CoNiAl₂ (Pmn2₁) was studied in MACE-MPA-0 (machine-learned potential), where its lowest q = 0 optical phonon frequency ν_opt (minus sign if imaginary) equals 39.26 cm⁻¹.

Within PET-MAD-S 1.6 (machine-learned potential), Pb2SnTiO6 (I4/m) (-2% biaxial strain in the (100) plane) is found to have an E_strained − E_unstrained of 10.17 meV atom⁻¹ and an average in-plane stress (tensile positive) of -6.586 GPa.

ordered IrPtGe₀.₅Si₁.₅ (Pm) (+2% uniaxial strain along [100]) was studied in PET-OMAD-S (machine-learned potential), where its average volume per atom equals 14.9 Å³/atom.

PtFeNiAl (F4̄3m) was studied in PET-OMat-S (machine-learned potential), where its average volume per atom equals 13.2 Å³/atom.

ordered TiTa₀.₅Nb₀.₅Si₄ (Cm) (-1% uniaxial strain along [001]) was studied in PBEsol, where its longest Si–X distance (X = first-shell neighbor) equals 2.756 Å and its mean transverse normal strain equals 0.223 %.

Within r²SCAN, NiAl (R3̄m) is found to have a DOS within ~0.2 eV of EF of 0.372 states/eV per atom and an average vF of 6.718 10⁵ m/s.

Within r²SCAN, A15 Ti₃Au (-0.8% biaxial strain in the (001) plane) (remark: without LO-TO splitting) is found to have an ω_max(Γ) of 320 cm⁻¹.

Within PET-OMAD-S (machine-learned potential), ordered W₀.₅Mo₀.₅Ru₃ (P6̄m2) is found to have a Hill-averaged shear modulus GH of 140.3 GPa, a VRH-averaged elastic modulus E of 364.7 GPa, a C11 of 490.1 GPa, a C12 of 222.1 GPa, a C13 of 185.5 GPa and a C33 of 571.1 GPa.

Experimentally, unstrained In0.5Ga0.5Sb (alloy, F-43m) has a band gap of 0.43 eV. ordered In₀.₅Ga₀.₅Sb (P3m1) (+1% uniaxial strain along [11-20]) was studied in HSEsol (remark: doubtful: the step to a band edge, which was taken from another method's bands, may not hold here), where its calculated energy band gap equals 0.00 eV.

Within vdW-DF-C09, Ta₂WMo₂C₅ (P3m1) (+2% biaxial strain in the (0001) plane) is found to have a DOS within ~0.2 eV of EF of 0.413 states/eV per atom.

ordered Cd₀.₂₅Zn₀.₇₅S₀.₇₅Se₀.₂₅ (R3m) was studied in SevenNet-0 (machine-learned potential), where its incompressibility equals 63 GPa.

Within PBEsol, NbTiO4 (P21/c) is found to have a magnetic moment of 0.02 μB/atom.

Within PBE, AlB5N6 (P3m1) is found to have a unit-cell parameter a of 2.654 Å, a cell length c of 13.21 Å, a D_calc of 3.403 g/cc, a mean nearest-neighbour distance of 1.582 Å, a smallest first-neighbour distance of aluminum of 1.741 Å and a longest Al–X distance (X = first-shell neighbor) of 1.909 Å.

GeIn (Pm3̄m) (on the lattice of PdIn) was studied in PBEsol, where its DOS within ~0.2 eV of EF equals 0.447 states/eV per atom, its average vF equals 13.86 10⁵ m/s, its C11 equals 137.7 GPa, its C12 equals 187.8 GPa and its C44 equals 46.69 GPa.

RbTl2Bi (Fm-3m) was studied in WC+SOC, where its DOS within ~0.2 eV of EF equals 0.153 states/eV per atom and its average vF equals 3.980 10⁵ m/s.

Within r²SCAN, TaWSSe₃ (P3m1) is found to have a DOS within ~0.2 eV of EF of 0.412 states/eV per atom.

In experiments on PbTiO3 (P4mm), the volume is 12.63 Å³/atom (diffraction). Within PET-OMat-S (machine-learned potential), tetragonal perovskite PbTiO₃ (remark: doubtful: it relaxed to a cell whose proportions differ from the given one's by over 8%) is found to have an average volume per atom of 14.0 Å³/atom.

Within PBEsol, CoAgCu (Imm2) (at 3 GPa) (remark: doubtful: the average over energy may be far from the value at the Fermi level itself, and can even change the other way) is found to have a DOS within ~0.2 eV of EF of 1.363 states/eV per atom.

Within PBEsol, a nanosheet of WNbTe₄ (+1% biaxial strain in its plane) is found to have a DOS within ~0.2 eV of EF of 0.677 states/eV per atom, an E_strained − E_unstrained of 1.968 meV atom⁻¹ and an average in-plane stress (tensile positive) of 0.937 N/m.

MnFe₃Pt₂Ni₂ (Pmmm) was studied in r²SCAN+rVV10, where its DOS within ~0.2 eV of EF equals 0.461 states/eV per atom, its spin polarisation in the vicinity of the Fermi level equals -46.69 % and its maximum local spin moment equals 3.728 μB.

Within LDA, ordered HgS₀.₅Se₀.₂₅Te₀.₂₅ (P3m1) is found to have an average volume per atom of 27.8 Å³/atom.

Within PBE, CaAl₂HfO₆ (P4/mmm) (at 6 GPa) is found to have a lowest q = 0 optical phonon frequency ν_opt (minus sign if imaginary) of -207.7 cm⁻¹.

Mg₃Cu₅ (C222) (+2% uniaxial strain along [001], other dimensions held) was studied in PBEsol, where its DOS within ~0.2 eV of EF equals 0.317 states/eV per atom, its E_strained − E_unstrained equals 2.419 meV atom⁻¹ and its axial stress under uniaxial loading (tensile positive) equals 3.097 GPa.

Within optB86b-vdW, LaScTiBiO₆ (Pm) (remark: doubtful: it includes the strain energy of another functional's geometry) is found to have a ΔEf of -3.01 eV per atom.

Within PET-OMat-S (machine-learned potential), TiW2NbSi4 (Pmm2) is found to have a Hill-averaged shear modulus GH of 43.55 GPa, a VRH-averaged elastic modulus E of 120.2 GPa, a Poisson's ratio νH in the Hill approximation of 0.380, a polycrystalline longitudinal elastic wave velocity vl of 5.153 km/s, a transverse wave speed cT in a polycrystalline solid of 2.264 km/s and a θD from the mean sound velocity of 307.4 K.

Au₂NiAg (F4̄3m) was studied in PBE (remark: without LO-TO splitting), where its ω_max(Γ) equals 160 cm⁻¹.

Within PBE, a nanosheet of MnFeBr₄ is found to have a Fermi-level density of states of 0.769 states/eV per atom, a spin polarisation in the vicinity of the Fermi level of -100 % and a maximum local spin moment of 4.385 μB.

Within PET-OMat-S (machine-learned potential), MnFe3Pd2Co2 (P4mm) (remark: without LO-TO splitting) is found to have an ω_max(Γ) of 270 cm⁻¹.

Within PET-MAD-S 1.6 (machine-learned potential), ordered Sn₀.₅Ge₁.₅SiN₄ (C2) (remark: without LO-TO splitting) is found to have an ω_max(Γ) of 937 cm⁻¹.

Within r²SCAN0, ordered Ga₀.₅Al₀.₅Sb (P3m1) is found to have a calculated Eg (direct) of 1.727 eV.

Within PBE+D3(BJ), ZrSn₃S₄Se₄ (P3m1) (+2.4% biaxial strain in the (0001) plane) is found to have an average volume per atom of 24.5 Å³/atom.

ordered Zr₀.₂₅Ti₀.₇₅Si₀.₅Ge₀.₅ (Pm) (-0.8% biaxial strain in the (010) plane) was studied in PBE, where its DOS within ~0.2 eV of EF equals 0.435 states/eV per atom, its E_strained − E_unstrained equals 1.707 meV atom⁻¹ and its average in-plane stress (tensile positive) equals -2.062 GPa.